First-principles data

crystal  space group  system  functional  remark  result  measured
Cd2SeTe  P3m1  (11-20) surface, 6.8 Å film  PBE0@PBE  -  calculated band gap 3.05 eV  -
α-cristobalite germania  P41212, No. 92  (0 0 1) surface, 10.8 Å thick  r2SCAN  -  ionization potential 8.35 eV  -
NiSi  Pmmn  (001) surface, 4.7 Å film  PET-OMAD-S (machine-learned potential)  -  surface energy per unit area 1.83 J/m²  -
B2FeNi  Pmn21, No. 31  (0 1 0) surface, 5.1 Å thick  r2SCAN  -  DOS near EF (about ±0.2 eV) 0.724 states/eV per atom  -
orthorhombic perovskite lanthanum scandate  -  Sr_La defect, 1/8 substitution  PBEsol  -  calculated maximum gap around the Fermi energy 4.009 eV; calculated gap between the highest occupied and lowest unoccupied levels 0.000 eV  undoped LaScO3 (Pnma): band gap 6.0 eV (onset of optical conductivity)
CGeSi2  Pmn21, No. 31  (1 0 0) surface, 8.4 Å thick  LDA  -  surface energy per unit area 1.31 J/m²  -
N2TaZr  P-3m1, No. 164  (10-10) surface, 7.8 Å thick  optB88-vdW  -  DOS near EF (about ±0.2 eV) 0.511 states/eV per atom  -
rutile-type rhodium dioxide  -  neutral V_Rh defect, simulation box of 24 atoms  PBEsol  -  DOS near EF (about ±0.4 eV) 0.670 states/eV per atom  -
boron arsenide (BAs)  Fmm2, No. 42  -  PET-OMAD-S (machine-learned potential)  doubtful: it includes the strain energy of another functional's geometry  ΔEf 0.46 eV atom⁻¹  -
3C-SiC  F-43m  (110) surface, 9.2 Å film, hydrogen-capped  PBEsol  -  calculated band gap 1.91 eV  bulk SiC (β (cubic, diamond-type), F-43m): band gap 2.2 eV
GaLuO3  R3c, No. 161  (11-20) surface, 5.4 Å thick  r2SCAN+D3(BJ)  -  E_vac − E_CBM 3.35 eV  -
ordered ZnGa0.5Al1.5O4  Cm, No. 8  neutral V_Al defect (site 2 of 3), simulation box of 28 atoms  r2SCAN  -  calculated maximum gap around the Fermi energy 2.916 eV; calculated gap between the highest occupied and lowest unoccupied levels 0.000 eV  -